Computed values

## ZrAsTe (No. 71)
r2SCAN+rVV10 results
calculated band gap: 0.00 eV

## Ag2CdGeTe4 (No. 82)
G0W0 with spin-orbit coupling results
calculated band gap: 0.55 eV

## CaTi4O9 (P4/n)
DD-r2SCANH results
calculated band gap: 5.35 eV

## Cs3AuSn4 (Pmmn)
HSE results
calculated band gap: 1.07 eV

## SrCaZn2 (No. 26)
r²SCAN results
calculated band gap: 0.00 eV

## PbCu2HgTe2S2 (No. 5)
r2SCAN+rVV10 results
calculated band gap: 0.00 eV

## Sr2La2Cr3MoO12 (No. 12)
HSE results
calculated band gap: 1.38 eV

## CdZnGe2As4 (No. 82)
HSE06+D3 results
calculated band gap: 0.96 eV

## CaWO4 (I41/a)
HSE results
calculated band gap: 5.66 eV

## Cu2HgSiSe2S2 (No. 5)
HSE results
calculated band gap: 1.20 eV

## La2Zr2O5S2 (No. 139)
r²SCAN results
calculated band gap: 2.65 eV

## Na2HgF6 (No. 58)
HSE results
calculated band gap: 2.43 eV

## Sc2Te3 (R-3c)
HSE results
calculated band gap: 1.05 eV

## In2S5 (C2/c)
HSE06+D3 results
calculated band gap: 2.00 eV

## spinel Mg2GeO4
HSE results
calculated band gap: 5.25 eV
experimental value: Mg2GeO4 (spinel, Fd-3m): optical gap = 5.1 eV (film, spectroscopic ellipsometry)

## YScS3 (Pnma)
HSE results
calculated band gap: 2.76 eV

## As2Se3 (No. 14)
HSE06+D3 results
calculated band gap: 1.69 eV
experimental value: band gap = 2.1 eV (crystalline)

## Al2SbP (No. 122)
r2SCANh results
calculated band gap: 1.94 eV

## BaSb (No. 189)
r²SCAN results
calculated band gap: 0.45 eV

## Al2SiS (I-42d)
GW (G₀W₀@r2SCAN) results
calculated band gap: 1.99 eV

## In2O3 (Pnma)
HSE results
calculated band gap: 1.71 eV
experimental value: In2O3 (Ia-3): band gap = 2.6 eV (298 K, indirect)

## TiMoAs2 (No. 164)
r²SCAN results
calculated band gap: 0.00 eV

## YMoN2 (P-1)
HSE results
calculated band gap: 0.95 eV

## CaNi2(O2)(PO4)2 (No. 70)
r2SCAN+U results
calculated band gap: 0.00 eV

## ZnSnN2 (P3m1)
DD-r2SCANH with spin-orbit coupling results
calculated band gap: 1.83 eV

## ThCoGe2 (No. 63)
r²SCAN results
calculated band gap: 0.00 eV

## Zn2TeSe (No. 122)
r²SCAN results
calculated band gap: 1.74 eV
experimental value: ZnSe0.5Te0.5 (alloy, F-43m): band gap = 2.3 eV

## CaGa10O16 (No. 160)
DD-r2SCANH with spin-orbit coupling results
calculated band gap: 5.03 eV

## Ca4ZrO6 (No. 167)
HSE results
calculated band gap: 5.14 eV

## Cu2HgSiSeS3 (No. 8)
HSE results
calculated band gap: 1.42 eV

## ScInO3 (No. 148)
TASK results
calculated band gap: 4.97 eV

## DyNbO4 (No. 88)
HSE results
remark: 4f levels left out
calculated band gap: 5.45 eV
experimental value: DyNbO4 (monoclinic fergusonite, C2/c): band gap = 4.93 eV (powder, UV-vis diffuse reflectance)